When Au5Ag2 (R-3m) (-0.75% biaxial strain in the (0001) plane) is calculated with DFT (PBEsol), the calculated band gap Eg is 0.00 eV.
We ran r²SCAN+D3(BJ) on SnAl2CdO6 (#164) (+1.5% isotropic strain within the (0001) plane) (remark: without LO-TO splitting) and found that its maximum zone-center phonon frequency (no LO-TO splitting) is 905 cm^-1.
We ran PBE+D3(BJ) on Cd2SbBr (P3m1) (at 4 GPa) and found that its dilatation ΔV/V is -9.319 %.
We ran SevenNet-l3i5 (machine-learned potential) on ordered In0.5Al1.5O3 (#148) and found that its softest optical mode frequency at q = 0 (negative if unstable) is 124.8 cm^-1.
We ran PET-OMat-S (machine-learned potential) on BiRuZr (#189) (under 6 GPa pressure) and found that its V/N is 19.7 Å^3/atom.
When ilmenite-type LN (biaxially strained by +2.4% in the (0001) plane, cell otherwise fixed) is calculated with PET-OMat-S (machine-learned potential), the softest optical mode frequency at q = 0 (negative if unstable) is 98.23 cm^-1.
When a 2D sheet of ordered W0.5Mo0.5O3 (biaxial in-plane strain ε = +0.8%) is calculated with HSE06@PBE, the calculated band gap Eg is 2.99 eV.
We ran DFT (PBEsol) on Al4P2BiSb (#25) (+2.4% [010] uniaxial strain) and found that its unit-cell edge length a is 4.131 Å, its b-axis length is 8.465 Å, its c-axis length is 5.792 Å, its crystallographic density Dx is 4.104 g/cm3, its mean nearest-neighbour distance is 2.491 Å and its minimum first-shell coordination distance d_min of Bi is 2.671 Å.
We ran DFT (PBEsol) on MnP-type FeP (Pnma) (+1% biaxial strain in the (001) plane) (remark: not the ground state) and found that its unit-cell edge length a is 5.147 Å, its b-axis length is 3.037 Å, its c-axis length is 5.659 Å, its crystallographic density Dx is 6.519 g/cm3, its mean nearest-neighbour distance is 2.208 Å and its minimum first-shell coordination distance d_min of Fe is 2.208 Å. Experimentally, FeP (orthorhombic MnP-type, Pnma) has a = 5.203, b = 3.108, c = 5.802 Å (Pnma setting, powder X-ray diffraction, on the paper's own axes). Experimentally, unstrained FeP (orthorhombic, Pnma) has a density of 6.07 g/cm³.
When a 2D sheet of ordered Hf0.5Ti0.5S3 is calculated with rSCAN (remark: doubtful), the ionization potential (IP) is 6.10 eV.
We ran DFT (PBEsol) on Ni6PtFe (#225) (-1.5% [111] uniaxial strain) and found that its V/N is 11.1 Å^3/atom.
We ran DFT (PBEsol) on hcp Pb (P63/mmc) (remark: without LO-TO splitting) and found that its maximum zone-center phonon frequency (no LO-TO splitting) is 75 cm^-1.
When antiperovskite Ca3SnO (Pm-3m) is calculated with revPBE+D3(BJ), the V/N is 21.7 Å^3/atom. Experimentally, it has a volume of 22.59 Å³/atom (diffraction).
When ordered Sn0.125Si0.375Ge0.5 (#215) is calculated with HSEsol, the calculated Eg^dir is 0.782 eV.
When NbScBa2O6 (#123) is calculated with DFT (PBE), the calculated Eg^dir is 0.666 eV.
When WNb (#35) is calculated with DFT (PBEsol), the V/N is 16.5 Å^3/atom.
When Co2Ni2GeSi3 (Pm) (-1.5% biaxial strain in the (001) plane) is calculated with optB86b-vdW, the DOS near EF (about ±0.2 eV) is 0.360 states/eV per atom, the elastic strain energy is 5.450 meV atom⁻¹ and the average in-plane normal stress (+ tensile, − compressive) is -4.747 GPa.
When RuScGe (#189) is calculated with PET-OMat-S (machine-learned potential), the formation energy per atom is -0.76 eV/atom.
We ran MS2 on rutile titania (under 4.5 GPa pressure) (remark: doubtful: it includes the strain energy of another functional's geometry) and found that its H − H(Fd-3m) is -514.8 meV atom⁻¹.
When a sheet of InGaS2 (-1% biaxial strain in its plane) is calculated with DFT (PBEsol), the average electron effective mass is 0.22 m_e.
We ran SevenNet-0 (machine-learned potential) on YSc2N3 (#164) and found that its V/N is 12.6 Å^3/atom.
When Mn4SeTe3 (P4mm) (-0.5% biaxial strain in the (001) plane) is calculated with r²SCAN+rVV10, the calculated band gap Eg is 0.81 eV.
When Bi2Pt3 (#164) is calculated with PW91, the DOS near EF (about ±0.2 eV) is 0.552 states/eV per atom.
We ran DFT (PBEsol) on CoIrSi2 (#4) and found that its V/N is 12.0 Å^3/atom.
We ran DFT (PBEsol) on Ta2NbN3 (P-62m) (+1% uniaxial strain along [0001]) and found that its average transverse strain is -0.213 %.
We ran DFT (PBEsol) on Sc4InGaN6 (Pm) and found that its K0 is 205 GPa.
We ran LAK on ReW3S2Se6 (#6) and found that its calculated band gap Eg is 0.00 eV.
We ran vdW-DF-cx on K3MoF6 (potassium hexafluoromolybdate(III)) (#225) (under 15 GPa pressure) and found that its maximum site-projected spin moment is 2.401 μB.
When As4P3Cl3 (Pc) is calculated with PBE+D3(BJ), the minimum first-shell coordination distance d_min of Cl is 2.245 Å and the maximum first-shell bond length around chlorine is 2.349 Å.
When Ge2SbGaSe5 (#156) is calculated with rev-vdW-DF2 (remark: doubtful: the gap is so narrow that the bands may be crossed or inverted), the calculated band gap Eg is 0.04 eV.
When a 2D sheet of ordered GeAs0.5P0.5 (biaxial in-plane strain ε = +4.5%) is calculated with hybrid DFT (HSE06) (remark: doubtful), the electron affinity (EA) is 4.07 eV.
When NiAlNb2 (#25) (under 8 GPa pressure) is calculated with DFT (PBE), the total density of states (TDOS) at EF is 0.930 states/eV per atom and the avg. Fermi velocity vF is 2.726 10⁵ m/s.